Simulation summary

Formula & Symmetry & Case & experiment & Method & Remark & Result \\
\hline
Al$_{2}$GaN$_{4}$Y & P-42m, No. 111 & - & - & GGA-PBEsol & - & computed smallest direct gap 2.515 eV \\
rhombohedral graphite (C) & R-3m & - & volume = 8.74 Å³/atom (diffraction) & DFT-LDA & doubtful: it relaxed to a cell whose proportions differ from the given one's by over 8% & volume 8 Å³/atom \\
Pd$_{2}$PtSn & P4/mmm, No. 123 & -4.5% biaxial strain parallel to (001), zero out-of-plane strain & - & rVV10 & doubtful: the average over energy may be far from the value at the Fermi level itself, and can even change the other way & density of states within about 0.2 eV of the Fermi level 0.294 states/eV per atom \\
ordered Ga$_{1.5}$Al$_{1.5}$P$_{2}$Bi & Pmm2, No. 25 & - & - & GGA-PBEsol & - & formation energy -0.2 eV/atom \\
PdSe$_{2}$Sn & R-3m, No. 166 & - & - & BLYP & - & density of states within about 0.2 eV of the Fermi level 0.734 states/eV per atom; mean Fermi velocity 5.820 10⁵ m/s \\
Ni5AuSn2 & Amm2 & - & - & AM05 & - & density of states within about 0.2 eV of the Fermi level 0.607 states/eV per atom \\
AlRh$_{2}$Sc & Fm-3m, No. 225 & lattice fixed to that of ScZrRh$_{2}$ & - & HSE06 hybrid DFT & - & computed band gap 0.0 eV \\
MnP-type nickel monogermanide & - & uniaxially strained by -1% along [001] & unstrained NiGe (Pnma): volume = 13.40 Å³/atom (diffraction) & r2SCAN meta-GGA & - & volume 13 Å³/atom \\
BaO$_{6}$SrTaTl & F-43m, No. 216 & - & - & MACE-MPA-0+D3(BJ) (machine-learned potential) & - & formation energy -2.6 eV/atom \\
Ag$_{2}$O$_{6}$TeZn$_{2}$ & C2/m, No. 12 & pressure: 8 GPa & - & HSE06 hybrid DFT & - & computed smallest direct gap 2.292 eV \\
Ca2Al3InO8 & Pm & - & - & MACE-MPA-0 (machine-learned potential) & - & shear modulus (Hill average) 64.89 GPa; Young's modulus (Hill average) 168.2 GPa; highest zone-centre vibration of the computed cell 699.4 cm⁻¹; energy of mixing from CaAl2O4 and CaIn2O4 in the P21/m structure 49.54 meV/atom; Poisson's ratio (Hill average) 0.296; longitudinal speed of sound in a polycrystal 7.376 km/s \\
Pb$_{5}$S$_{4}$Se$_{2}$Sn & P-3m1, No. 164 & biaxial ε$_{∥}$ = -1.2%, (11-20) plane & - & SevenNet-l3i5 (machine-learned potential) & without LO-TO splitting & highest zone-center phonon frequency 236 cm-1 \\
BaO$_{6}$PV & P312, No. 149 & - & - & evGW0@PBEsol & - & computed band gap 3.9 eV \\
GdNiAs & P63/mmc & - & - & GGA-PBEsol & - & transverse speed of sound in a polycrystal 2.453 km/s; elastic Debye temperature 311.3 K \\
AuGe$_{4}$Ni$_{4}$PdRh$_{2}$ & I4mm, No. 107 & - & - & DFT-LDA & doubtful: it includes the strain energy of another functional's geometry & formation energy -0.4 eV/atom \\
Mg$_{3}$Pt$_{2}$Sc$_{3}$ & P-62m, No. 189 & - & - & r2SCAN meta-GGA & - & formation energy -0.7 eV/atom \\
Al$_{3}$Ni$_{2}$ & I4/mmm, No. 139 & - & Al3Ni2 (P-3m1): formation enthalpy = -67.5 kcal/mol, or -0.585 eV/atom (298 K) & RPA@PBEsol & doubtful: it includes the strain energy of another functional's geometry & formation energy -0.5 eV/atom \\
Al$_{2}$As$_{2}$BP & P3m1, No. 156 & biaxial ε$_{∥}$ = +0.5%, (0001) plane & - & r2SCAN meta-GGA & - & energy relative to the unstrained cell 0.517 meV/atom; mean in-plane stress, positive in tension 0.885 GPa \\
BaBr$_{4}$Pb & P-1, No. 2 & - & - & vdW-DF2 & - & volume 41 Å³/atom \\
CaFHO & R3m, No. 160 & biaxial ε$_{∥}$ = +1.6%, (0001) plane & - & r²SCAN+D4 & - & computed smallest direct gap 5.456 eV \\
InNi$_{2}$ & Fd-3m, No. 227 & - & - & r2SCAN meta-GGA & - & density 9.475 g/cm³; mean distance to the nearest neighbour 2.572 Å; lattice constant a 6.879 Å; mean distance from the Ni site to its 6 nearest neighbours 2.432 Å \\
AgSc2AsSe2 & I-4m2 & - & - & r2SCAN meta-GGA & - & hole mass (harmonic mean over directions) 0.970 m_e \\
Fe$_{2}$LaSi$_{2}$ & I4/mmm, No. 139 & - & - & r2SCAN meta-GGA & - & density of states within about 0.2 eV of the Fermi level 0.587 states/eV per atom \\
Al$_{2}$CoCu & Imm2, No. 44 & - & - & r2SCAN meta-GGA & - & volume 12 Å³/atom \\
Ni$_{3}$Ti$_{5}$ & P4/mmm, No. 123 & - & - & GGA-PBEsol & - & volume 14 Å³/atom \\
ordered Sr$_{0.75}$Ca$_{0.25}$Se & Cmmm, No. 65 & - & - & SCAN+rVV10 & doubtful & mean electron effective mass 0.39 m_e \\
B2PN & I-42d & - & - & DFT-LDA & - & lowest optical phonon at the zone centre (negative if imaginary) 397.8 cm⁻¹; mean electronic relative permittivity 7.718; long-wavelength refractive index (mean over directions) 2.778; birefringence (extraordinary less ordinary index) -0.005 \\
CoFeInTi & F-43m, No. 216 & - & - & GGA-PBEsol & without LO-TO splitting & highest zone-center phonon frequency 251 cm-1 \\
Ba2CuIrGe6 & Amm2 & - & - & r2SCAN meta-GGA & - & density 7.507 g/cm³; mean distance to the nearest neighbour 2.676 Å; lattice constant a 6.460 Å; lattice constant b 6.494 Å; lattice constant c 10.19 Å; mean distance from the Ir site to its 5 nearest neighbours 2.479 Å \\
ordered Sn$_{0.5}$Ge$_{0.25}$Si$_{0.25}$ & Pmm2, No. 25 & biaxial ε$_{∥}$ = +1.5%, (001) plane & - & AM05 & - & volume 28 Å³/atom \\
C$_{3}$NZr$_{4}$ & Pm-3m, No. 221 & - & - & HSE06 hybrid DFT & - & density of states within about 0.2 eV of the Fermi level 0.150 states/eV per atom \\
1T-niobium(IV) telluride & - & uniaxially strained by +1.5% along [11-20] & - & HSE12 & - & density of states within about 0.2 eV of the Fermi level 0.496 states/eV per atom; mean Fermi velocity 5.783 10⁵ m/s \\